DFT results

Compound  Space group  Case  Theory  Remark  Result  experiment
Al₂Ga₃As₄Sb(010)  Imm2, orthorhombic  4.1 Å thick  PBEsol  -  ionisation energy 4.9 eV  -
Cr₂MoSi₆  C222, orthorhombic  neutral V_Si center (next to 2 Cr, 3 Mo and 5 Si), 36-atom simulation cell, with respect to the elemental phases  PET-OMat-S (machine-learned potential)  -  formation energy E_f 0.8 eV  -
AgInTe2  I-42d  -  PET-MAD-S 1.6 (machine-learned potential)  -  formation energy from the elements -0.4 eV/atom  formation enthalpy = -115 kJ/mol, or -0.298 eV per atom (at 298 K, by electromotive force measurements)
VMnO₄  Pmn2₁, orthorhombic  neutral v_Mn center, supercell of 24 atoms  PBE  -  mean outward NN displacement Δr around the defect 0.131 angstrom; largest displacement of a host atom 0.360 angstrom  -
Cd₂SbPS₆  -  ultrathin sheet  RPBE  doubtful  ionisation energy 6.1 eV  -
GaCl₂(001)  Pnna, orthorhombic  4.7 Å thick  PBEsol  -  ionisation energy 6.9 eV  -
AlBN₂(112̄0)  P3m1, trigonal  4.3 Å thick  r2SCAN  -  ionisation energy 5.1 eV  -
Ag2In3  P-3m1  (10-10) surface, 12.2 Å film  vdW-DF-cx  -  calculated bandgap energy 0.0 eV  -
YB4  P4/mbm  (100) surface, 7.0 Å film  PET-OMat-S (machine-learned potential)  -  surface energy γ 2.2 J m⁻²  -
Sn4GeSeTe4  Cm  neutral Se-on-Sn antisite (site 4 of 4), 30-atom cell, from the pure elements  PET-MAD-S 1.6 (machine-learned potential)  doubtful  formation energy E_f 1.4 eV  -
AlIn2GaAs4  P-42m  -  PET-MAD-S 1.6+D3(BJ) (machine-learned potential)  -  highest Γ-point phonon frequency of the simulation cell 340.3 cm-1; enthalpy of mixing ΔH_mix from the P4̄3m end members In₃GaAs₄ and Al₃GaAs₄ 9.046 meV atom⁻¹  -
ordered Si₁.₅Ge₀.₅C(110)  C222₁, orthorhombic  9.1 Å thick  HSE06@PBE  -  calculated bandgap energy 1.0 eV  -
MoP(112̄0)  P6̄m2, hexagonal  4.8 Å thick  PBEsol  doubtful: it includes the strain energy of another functional's geometry  surface energy γ 2.6 J m⁻²  -
Sn₄Pt(001)  Ccce, orthorhombic  6.4 Å thick  r2SCAN  doubtful: it includes the strain energy of another functional's geometry  surface energy γ 0.7 J m⁻²  -
Sn₂Ni₃Ag₂  Cm, monoclinic  -  r2SCAN  -  average volume per atom 17 A^3/atom  -
Co₂SrP₂  I4/mmm, tetragonal  -  PBEsol  -  a-axis length 3.731 angstrom; length of lattice vector c 11.43 angstrom  a = 3.794, c = 11.61 Å (ThCr2Si2 type)
Ga3Al2AsSb4  Cm  (010) surface, 8.6 Å film  SCAN  -  CBM depth below vacuum 4.1 eV  -
w-BN  P63mc  C substituting for N, 1 in 24  MACE-MPA-0 (machine-learned potential)  -  energy of substitution 2.9 eV  -
ordered Sn₀.₅Ge₀.₂₅Si₀.₂₅  Pmm2, orthorhombic  Sb_Ge center, doped with 25% antimony  r2SCAN  -  D(E) averaged from about 0.4 eV below to about 0.4 eV above E_F 0.163 states/eV per atom  -
α-cristobalite SiO₂(001)  P4₁2₁2, tetragonal  8.8 Å thick  MACE-MPA-0 (machine-learned potential)  -  surface energy γ 1.9 J m⁻²  SiO2 (amorphous): mean surface energy = 0.26 J/m² (296 K, total surface energy (enthalpy), heat of solution)
SnPb₄Te₅(112̄0)  R3̄m, rhombohedral  9.1 Å thick  r2SCAN  -  ionisation energy 4.8 eV  -
Mo₂Zr Laves phase  -  neutral V_Zr center, 24-atom simulation cell, Mo-rich chemical potentials  PBE  -  formation energy E_f 5.0 eV  -
zinc-blende CdTe  F-43m  (110) surface, 11.7 Å film  LDA  -  calculated smallest valence-to-conduction band gap at the same k-point 1.079 eV  bulk CdTe (cubic, F-43m): band gap = 1.44 eV (direct)
14H-CdI2  P3m1  sheet, 3 layers  LDA  -  CBM depth below vacuum 4.3 eV  -